DFT results

[r2SCAN+rVV10] C11H11NO5Zn (P21): abs(CQ) for Zn = 20.7 MHz, highest NQR transition frequency for Zn = 5.85 MHz
[r2SCAN+rVV10] rhombohedral FrCmSe₂ (#166): average volume per atom = 34 Å^3/atom
[r2SCAN+rVV10] C11H15BINO4 (P21): n(O 2p) per atom summed over filled states = 4.8, centroid of the occupied O 2p PDOS (E_VBM = 0) = -3.50 eV, n(N 2p) per atom summed over filled states = 3.6, centroid of the occupied N 2p PDOS (E_VBM = 0) = -7.38 eV, n(I 5p) per atom summed over filled states = 5.0, centroid of the occupied I 5p PDOS (E_VBM = 0) = -1.33 eV
[r2SCAN+rVV10] BaZnS2 (Pnma): band-gap shift per unit pressure = -61.5 meV/GPa, calculated derivative of the band gap with respect to ln V = 2.93 eV, calculated rate of change of the minimum vertical gap with the natural logarithm of volume = 2.89 eV, modulus of hydrostatic compression = 47.6 GPa
[r²SCAN] tetragonal Au2 Ba1 Ga1 Ge1 (#119): average volume per atom = 23 Å^3/atom
[r²SCAN] monoclinic Al2 Au8 Mg1 (#12): n(Au 5d) per atom summed over filled states = 9.7, centre of gravity of the occupied Au 5d states with respect to the Fermi energy = -5.11 eV, n(Al 3p) per atom summed over filled states = 2.5, centre of gravity of the occupied Al 3p states with respect to the Fermi energy = -4.69 eV
[r²SCAN] orthorhombic Na2 S5 (#62): ΔHf = -0.6 eV per atom; vs expt.: formation enthalpy = -410 kJ/mol (powder, 298.15 K, experimental value quoted from the National Bureau of Standards tables)
[r2SCAN+rVV10] triclinic C₁₀H₁₂Cl₂CuN₄O₂ (#2): electron effective mass = 15.00 m₀
[r²SCAN] monoclinic In3 Rh2 Sc2 (#12): N_3d(EF) of Sc in states/(eV·Sc atom) = 0.69, N_4d(EF) of Rh in states/(eV·Rh atom) = 0.26, N_5s(EF) of In in states/(eV·In atom) = 0.035, N_5p(EF) of In in states/(eV·In atom) = 0.31
[r2SCAN+U] KNiIrF6 (Imma): mean atomic spin moment of nickel including its induced spin density = 2 Bohr magnetons
[r²SCAN] orthorhombic Ga1 N1 Sc4 Sn1 (#63): N_3d(EF) of Sc in states/(eV·Sc atom) = 0.15, N_4s(EF) of Ga in states/(eV·Ga atom) = 0.001, N_4p(EF) of Ga in states/(eV·Ga atom) = 0.041, N_5s(EF) of Sn in states/(eV·Sn atom) = 0.001, N_5p(EF) of Sn in states/(eV·Sn atom) = 0.016, N_2p(EF) of N in states/(eV·N atom) = 0.004
[r2SCAN+U] tetragonal Ca1 Cr2 In1 O8 (#119): n(In 5s) per atom summed over filled states = 0.6, centroid of the occupied In 5s PDOS (E_VBM = 0) = -5.96 eV, n(In 5p) per atom summed over filled states = 0.7, centroid of the occupied In 5p PDOS (E_VBM = 0) = -5.58 eV, n(Cr 3d) per atom summed over filled states = 3.9, centroid of the occupied Cr 3d PDOS (E_VBM = 0) = -5.33 eV